Simulation summary

crystal; space group; method; V/N [Å3/atom]; observed
Hg; P6/mmm; r²SCAN; 27.1; Hg (P21/c): volume = 45.13 Å³/atom (diffraction)
Gd₃Tl₅; Cmcm; r²SCAN; 27.2; -
CaGa2Te4; Cccm; r²SCAN; 31.9; -
Mg₇Cd₁₆Zn₈WSe₃₂; P1; r²SCAN+rVV10; 26.2; -
CuIn2AsSe2; I-4m2; r²SCAN+rVV10; 25.5; -
La₂HgO₄; C2/m; r²SCAN; 17.7; -
Li₃GdS₃; P3̄1m; r²SCAN; 19.5; -
Sc2Si2O7; P-1; r²SCAN; 11.7; Sc2Si2O7 (C2/m): volume = 11.47 Å³/atom (diffraction)
HfTa₃C₄; Cmmm; r²SCAN; 11.4; -
HfNbSi; P4/nmm; r²SCAN; 17.7; -
PrPaO₄; I4₁/amd; r²SCAN; 13.8; -
PdTeI; P4₂/mmc; r²SCAN; 30.4; -
MgSb4Se7; C2/m; r²SCAN+rVV10; 26.9; -
BiScSe; P4/nmm; r²SCAN; 25.7; -
Sc₆Se₂S₃; C2/m; GGA-PBEsol; 19.2; -
Sc₅TaC₄; C2/m; r²SCAN; 14.8; -